* Pd3In in Pm-3m: sX-LDA calculated VBM–CBM gap 0.00 eV
* Al2O3 in Cmc21, +2% biaxial strain in the (001) plane: DD-r2SCANH calculated VBM–CBM gap 8.26 eV [observed: unstrained Al2O3 (R-3c): band gap = 8.8 eV]
* rhombohedral BiFeO3 in R3c, -1% biaxial strain in the (0001) plane: PBEsol0 calculated VBM–CBM gap 4.22 eV
* TaWMo2S8 in P3m1: GFN1-xTB (tight binding) (remark: doubtful: it relaxed to a cell whose proportions differ from the given one's by over 8%) calculated VBM–CBM gap 0.00 eV
* ScNiGe in Pnma: DFT-PBEsol calculated VBM–CBM gap 0.00 eV
* NaGaTe2 in P-3m1, on the lattice of NaInTe2: DFT (r2SCAN) calculated VBM–CBM gap 0.27 eV
* AgCuZnSiSe4 in I-4, +1% biaxial strain in the (100) plane, other dimensions held: PBEsol+U calculated VBM–CBM gap 0.49 eV
* LaMoN3 in Pmc21, +1.6% uniaxial strain along [010]: r2SCAN+SOC calculated VBM–CBM gap 1.18 eV